Compound	Space group	Method	Formation enthalpy [eV atom⁻¹]	measured
K2LiNbO4	P21/c	r2SCAN meta-GGA	-2.45	-
AgTl$_{2}$Rb$_{3}$Br$_{6}$	C2/m, monoclinic	r2SCAN+rVV10	-1.34	-
Mo$_{2}$NbTa$_{2}$	C2/m, monoclinic	r2SCAN meta-GGA	-0.13	-
RhInI$_{6}$	C2, monoclinic	r2SCAN+rVV10	-0.48	-
Cs2MnGeBr6	Fm-3m	r2SCAN+U+rVV10	-1.42	-
Ag$_{5}$Pd$_{6}$Ca	Immm, orthorhombic	r2SCAN meta-GGA	-0.20	-
RbCeScCl6	C2/c	r2SCAN+U	-2.43	-
Mn4Ni15In	P4/mmm	r2SCAN meta-GGA	-0.17	-
Sc5Mg4Zn	P4/mmm	r2SCAN meta-GGA	-0.11	-
Mn2PtZn	F-43m	r2SCAN meta-GGA	-0.44	-
Mn5Ga	Cmmm	r2SCAN meta-GGA	-0.10	-
Sn$_{2}$Ag$_{2}$Sr	P4/nmm, tetragonal	r2SCAN meta-GGA	-0.36	-
BiK$_{2}$Cs	Fm$\bar{3}$m, cubic	r2SCAN+rVV10	-0.55	-
Sr$_{4}$KSb$_{3}$O$_{12}$	Im$\bar{3}$m, cubic	r2SCAN meta-GGA	-2.23	-
Ag$_{6}$HfSc	Pmm2, orthorhombic	r2SCAN meta-GGA	-0.10	-
ScIr4Ga3	P4/mmm	r2SCAN meta-GGA	-0.68	-
RuCoLa$_{2}$	P2$_{1}$/m, monoclinic	r2SCAN meta-GGA	-0.07	-
Fe$_{2}$Sr$_{2}$Ge$_{2}$N	C2/m, monoclinic	r2SCAN meta-GGA	-0.54	-
Zn$_{2}$AuBa	Cmcm, orthorhombic	r2SCAN meta-GGA	-0.43	-
NiCoLa	Imma, orthorhombic	r2SCAN meta-GGA	-0.09	-
K$_{2}$BiCrSe$_{4}$	P2/m	r2SCAN+rVV10	-0.97	-
Ce$_{2}$S$_{5}$	P4$_{2}$/nmc, tetragonal	r2SCAN meta-GGA	-1.74	-
C$_{12}$H$_{9}$NO$_{3}$S$_{2}$	P$\bar{1}$, triclinic	r2SCAN+rVV10	-0.10	-
HfRh4Si2	Pnma	r2SCAN meta-GGA	-0.99	-
BaLa2H8	Immm	r2SCAN meta-GGA	-0.66	-
Ag$_{3}$Cu$_{4}$	I4/mmm, tetragonal	r2SCAN meta-GGA	0.06	-
Y5Ni2Ge	I4/mcm	r2SCAN meta-GGA	-0.46	-
InZn$_{8}$Ag$_{4}$	Pmm2, orthorhombic	r2SCAN meta-GGA	0.00	-
rozenite (FeSO$_{4}$·4H$_{2}$O)	-	r2SCAN+U+rVV10	-1.28	formation enthalpy = -2129 kJ/mol for FeH8SO8 (at 298 K)
Ir$_{4}$NiFe$_{5}$	P4/mmm, tetragonal	r2SCAN meta-GGA	-0.15	-
Sn$_{4}$PdIr$_{3}$La$_{2}$	P$\bar{4}$m2, tetragonal	r2SCAN meta-GGA	-0.72	-
Sn$_{2}$PaK$_{3}$O$_{6}$	P$\bar{3}$m1, trigonal	r2SCAN meta-GGA	-2.35	-